Q: What does WC give for Cd3PCl3 [#6]?
A: The volume is 27.9 Å³/atom.
In the lab, Cd3PCl3 (P-3m1) shows a volume of 25.71 Å³/atom (diffraction).

Task: estimate the r2SCAN result for TiRu2CN2 [Cm] (on the lattice of TiMo2CN2).
Answer: density of states within about 0.2 eV of the Fermi level 0.505 states/eV per atom